cubic Cu$_3$AsS$_4$ [P-43m, cubic], +2% biaxial strain in the (111) plane, other dimensions held | BEEF-vdW | computed E$_g$: 0.00 eV [experiment: unstrained Cu3AsS4 (Pmn21): band gap 1.24 eV]
rhombohedral Al$_2$Ga$_2$BP$_5$ [R3m, rhombohedral], R3m order with 43% unlike pairs | PBEsol | V/N: 18.5 Å³/atom
trigonal Hf$_3$ZrS$_2$Se$_6$ [P3m1, trigonal] | SOGGA11 | computed minimum direct energy gap: 1.165 eV
monoclinic bismuth sulfide (Bi$_3$S$_4$) [C2/m, monoclinic] | HSE06 (remark: doubtful: it includes the strain energy of another functional's geometry) | enthalpy of formation: -0.20 eV per atom
orthorhombic Ti-Mo-Ni-Ga compound TiMoNiGa$_5$ [Pmm2, orthorhombic] | r2SCAN | lattice parameter a: 3.635 Å | cell length b: 3.726 Å | lattice parameter c: 8.605 Å | ρ: 7.852 g cm⁻³ | average nearest-neighbor distance ⟨d$_{NN}$⟩: 2.596 Å
gamma-nickel orthosilicate | PBEsol+U | net magnetization: 0.57 μ_B/atom
tetragonal Ni-In compound Ni$_4$In$_3$ [I4/mmm, tetragonal] | r2SCAN | ρ: 9.052 g cm⁻³ | average nearest-neighbor distance ⟨d$_{NN}$⟩: 2.575 Å | lattice parameter a: 3.094 Å | lattice parameter c: 22.20 Å | mean distance between the nickel site and the 10 closest atoms: 2.646 Å
orthorhombic bismuth aluminum oxide (BiAlO$_3$) [Pcca, orthorhombic] | revTPSS (remark: doubtful: it includes the strain energy of another functional's geometry) | enthalpy of formation: -2.11 eV per atom
corundum-type gallium oxide | B3PW91 | computed E$_g$: 4.84 eV [experiment: band gap 5.1 eV (α, corundum)]
rhombohedral Ta$_4$C$_3$P [R-3m, rhombohedral] | HSE06 | enthalpy of formation: -0.70 eV per atom
trigonal tantalum niobium arsenide (TaNbAs$_2$) [P3m1, trigonal] | AM05 (remark: doubtful: it includes the strain energy of another functional's geometry) | enthalpy of formation: 0.13 eV per atom
tetragonal titanium niobium nitride (TiNbN) [P4/nmm, tetragonal], on the lattice of ZrNbN | PET-OMat-S (machine-learned potential) | elastic modulus C$_{44}$: 67.52 GPa | isotropic Poisson ratio (VRH): 0.301 | longitudinal sound velocity v$_l$ (polycrystalline): 5.820 km s⁻¹ | transverse wave speed c$_T$ in a polycrystalline solid: 3.103 km s⁻¹ | Θ$_D$ (elastic): 422.2 K
hexagonal Nb-Ta-Al compound NbTaAl [P6$_3$/mmc, hexagonal] | r2SCAN | density of states within about 0.2 eV of the Fermi energy: 0.622 states/eV per atom | G$_{VRH}$: 69.98 GPa | aggregate Young's modulus Y (VRH): 185.4 GPa | elastic modulus C$_{11}$: 277.6 GPa | elastic modulus C$_{12}$: 158.2 GPa | elastic modulus C$_{13}$: 83.81 GPa
orthorhombic Ca-Au-Pb compound CaAu$_5$Pb$_2$ [Immm, orthorhombic] | revTPSS | density of states within about 0.2 eV of the Fermi energy: 0.324 states/eV per atom
hexagonal Ti-Co-Al compound TiCoAl [P-62m, hexagonal] | SevenNet-l3i5 (machine-learned potential) | enthalpy of formation: -0.63 eV per atom
SrGeOSe2 [P212121] | r²SCAN+rVV10 | V/N: 24.1 Å³/atom
trigonal Pb$_5$MgSe$_3$Te$_3$ [P3m1, trigonal] | MACE-MPA-0 (machine-learned potential) | lowest optical phonon frequency at Γ (imaginary shown as negative): 23.87 cm-1
mu-Ta$_7$Co$_6$ | PET-OMat-S (machine-learned potential) | V/N: 14.3 Å³/atom
orthorhombic C$_{10}$H$_6$As$_4$Se$_4$ [Fmmm, orthorhombic] | rVV10 (remark: without LO-TO splitting) | highest phonon wavenumber at q = 0 (without LO–TO splitting): 3085 cm-1
NbMoCr3C2 [Cm], +2% uniaxial strain along [001], other dimensions held | PBEsol | computed E$_g$: 0.00 eV
rhombohedral InGa$_3$BP$_5$ [R3m, rhombohedral], -2.25% biaxial strain in the (11-20) plane, other dimensions held | GW (G0W0@r²SCAN) | computed E$_g$: 0.85 eV
CuAu-ordered Ga$_2$PAs, +1% biaxial strain in the (001) plane | r²SCAN+rVV10 | V/N: 21.5 Å³/atom
monoclinic Ti-Au compound TiAu$_4$ [C2/m, monoclinic] | rMS-RPBEl (remark: doubtful: it includes the strain energy of another functional's geometry) | enthalpy of formation: -0.32 eV per atom
orthorhombic Nb-Ta-Mo compound NbTa$_5$Mo$_6$ [Immm, orthorhombic], at 3 GPa | PBEsol | V/N: 16.1 Å³/atom
monoclinic Au-Ag-In compound Au$_3$Ag$_4$In$_2$ [C2/m, monoclinic] | PBEsol | density of states within about 0.2 eV of the Fermi energy: 0.302 states/eV per atom | G$_{VRH}$: 26.85 GPa | aggregate Young's modulus Y (VRH): 75.02 GPa | isotropic Poisson ratio (VRH): 0.397 | longitudinal sound velocity v$_l$ (polycrystalline): 3.469 km s⁻¹ | transverse wave speed c$_T$ in a polycrystalline solid: 1.433 km s⁻¹
trigonal Sc$_4$Sb$_2$AsP [P-3m1, trigonal] | MACE-MPA-0 (machine-learned potential) | elastic modulus C$_{44}$: 70.03 GPa | isotropic Poisson ratio (VRH): 0.238 | longitudinal sound velocity v$_l$ (polycrystalline): 5.285 km s⁻¹ | transverse wave speed c$_T$ in a polycrystalline solid: 3.100 km s⁻¹ | Θ$_D$ (elastic): 363.2 K
antiperovskite Ba3SnO [Pm-3m], +2.4% biaxial strain in the (110) plane | rSCAN | elastic strain energy: 8.949 meV/atom | half-trace of the in-plane stress tensor (compression negative): 1.895 GPa
orthorhombic terbium copper carbide (TbCuC$_2$) [Amm2, orthorhombic] | MS-B86bl | density of states within about 0.2 eV of the Fermi energy: 1.107 states/eV per atom | Fermi-surface average of v$_F$: 1.160 10⁵ m/s | electron spin polarization in an energy window around E$_F$: -81.52 % | maximum local spin moment: 5.773 Bohr magnetons
ScZr4TiPb4 [P4/m] | PBEsol | elastic modulus C$_{33}$: 148.1 GPa | elastic modulus C$_{44}$: 72.76 GPa | isotropic Poisson ratio (VRH): 0.275 | longitudinal sound velocity v$_l$ (polycrystalline): 4.282 km s⁻¹ | transverse wave speed c$_T$ in a polycrystalline solid: 2.384 km s⁻¹ | Θ$_D$ (elastic): 278.4 K
orthorhombic Y$_8$C$_2$BiPb$_3$ [Amm2, orthorhombic], +1.6% biaxial strain in the (001) plane, other dimensions held | PBEsol | density of states within about 0.4 eV of the Fermi energy: 0.448 states/eV per atom | elastic strain energy: 6.930 meV/atom | half-trace of the in-plane stress tensor (compression negative): 2.597 GPa
rhombohedral Sc-Pd-Ag-Ga compound Sc$_4$PdAg$_2$Ga [R-3m, rhombohedral] | r2SCAN | ρ: 6.210 g cm⁻³ | average nearest-neighbor distance ⟨d$_{NN}$⟩: 2.891 Å | lattice parameter a: 4.762 Å | lattice parameter c: 23.35 Å | mean distance between the silver site and the 14 closest atoms: 3.111 Å
orthorhombic zirconium titanium tantalum nitride (Zr$_3$Ti$_3$Ta$_2$N$_2$) [Fmmm, orthorhombic] | vdW-DF3-opt2 | computed E$_g$: 0.00 eV